Simulation summary

PET-OMAD-S (machine-learned potential) gives Zr2MoGe2 (space group P4/mbm) a volume of 17.4 Å3/atom.
PET-OMAD-S (machine-learned potential) gives BiInSb₂Te₆ (space group C2) (Imm2 ordering, 42% unlike pairs) (remark: doubtful) a volume of 31.0 Å3/atom.
mBEEF predicts that HfIr2Cu (space group P4/mmm) has a volume of 14.3 Å3/atom.
PET-OMat-S (machine-learned potential) predicts that SrCa3Cu4 (space group P3m1) has a volume of 27.7 Å3/atom.
r2SCAN gives B₃Nb₂ (space group Cmcm) a volume of 10.1 Å3/atom.
r2SCAN+D3(BJ) gives C4N5Te3 (space group P-1) a volume of 16.4 Å3/atom.
MACE-MPA-0 (machine-learned potential) gives CrPt₆V (space group P4/mmm) ((001) biaxial strain, ε = -0.75%) a volume of 15.0 Å3/atom.
PET-OMat-S (machine-learned potential) gives CuGeSm (space group Cmcm) a volume of 20.2 Å3/atom.
LDA gives Mn₃Pt (space group P6₃/mmc) a volume of 11.2 Å3/atom. In the lab, Mn3Pt (Pm-3m) shows a volume of 14.08 Å³/atom (diffraction).
r2SCAN predicts that MgCd3Te4 (space group R3m) has a volume of 34.9 Å3/atom.
PET-OMat-S (machine-learned potential) predicts that AuPbBi (space group P3m1) (-1% biaxial strain in the (0001) plane) has a volume of 30.3 Å3/atom.
r2SCAN+rVV10 predicts that GaMn₂Nb (space group Fm-3m) has a volume of 14.8 Å3/atom.
MACE-MPA-0 (machine-learned potential) predicts that Al₃BGaO₈ (space group Cm) has a volume of 10.0 Å3/atom.
EAM (force field) gives CoFe₂Pd (space group P-6m2) a volume of 12.4 Å3/atom.
PBEsol predicts that Ag₆MnPt₂ (space group Immm) (AFM, alternating (001) planes) has a volume of 15.9 Å3/atom.
PET-MAD-S 1.6 (machine-learned potential) predicts that Au₂CdS₃SiTe (space group Cm) has a volume of 23.9 Å3/atom.
PET-MAD-S 1.6 (machine-learned potential) gives α-Ga2O3 (space group R-3c) a volume of 9.7 Å3/atom. In experiments on Ga2O3 (C2/m), the volume is 10.44 Å³/atom (273 K, diffraction).
HSE06 predicts that rhombohedral Lu₆MoO₁₂ has a volume of 12.8 Å3/atom.
PET-OMat-S (machine-learned potential) gives MgPbSe₂ (space group C2/m) a volume of 25.5 Å3/atom.
HSE06 gives ClFeKO₆ (space group P312) (pressure: 5 GPa) a volume of 11.8 Å3/atom.
PET-OMAD-S (machine-learned potential) predicts that GeHgTe₄Zn₂ (space group C2/m) has a volume of 24.4 Å3/atom.
r2SCAN predicts that FePd₃ (space group P6₃/mmc) has a volume of 14.4 Å3/atom.
HSEsol predicts that CoFeMnNi₅ (space group Amm2) has a volume of 11.1 Å3/atom.
rev-vdW-DF2 predicts that tin monosulfide (space group P2₁/m) ((001) biaxial strain, ε = -1%) has a volume of 23.9 Å3/atom. Experiment gives unstrained SnS (Pnma) a volume of 24.19 Å³/atom (diffraction).
r2SCAN gives GeHg₄STe₄ (space group I4mm) a volume of 28.1 Å3/atom.
PBEsol predicts that CrF₆Sr₂ (space group Cmce) has a volume of 15.1 Å3/atom.
PBEsol gives La2Fe2SiGe3 (space group Pm) a volume of 18.3 Å3/atom.
PBEsol predicts that AuCu (space group Pm-3m) ((001) biaxial strain, ε = +2.4%) has a volume of 14.2 Å3/atom. In the lab, unstrained AuCu (P4/mmm) shows a volume of 14.39 Å³/atom (diffraction).
LDA gives AgCaPb₂ (space group P4/nmm) a volume of 24.9 Å3/atom.
SCAN+rVV10 predicts that α-tellurium dioxide (space group P4₁2₁2) ((001) biaxial strain, ε = +1%) has a volume of 14.7 Å3/atom. In experiments on unstrained TeO2 (P41212), the volume is 14.70 Å³/atom (diffraction).
BEEF-vdW predicts that sodium carbonate (space group P6₃/mmc) ((0001) biaxial strain, ε = -1.5%) has a volume of 12.5 Å3/atom. Measurements on unstrained Na2CO3 (C2/m) find a volume of 11.52 Å³/atom (diffraction).
r2SCAN predicts that Rb2NbSeCl5 (space group I4mm) has a volume of 29.3 Å3/atom.